Calculated properties

formula  symmetry  method  remark  result  measured
trigonal Bi4GeTe7  P-3m1, No. 164  HSE06, corrected for spin-orbit coupling  -  computed Eg^dir 0.21 eV  band gap = 0.22 eV (0 K)
Li2SO4·H2O  P21  revPBE+D3  -  volume 10.0 Å3/atom  volume = 10.33 Å³/atom (diffraction)
1T-Se2V  -  optB88-vdW  -  spin magnetic moment of V 0.68 μ_B  -
zircon-type HoO4V  -  DFT (r2SCAN)  4f levels left out  computed E_gap 3.33 eV  band gap = 3.79 eV (optical absorption)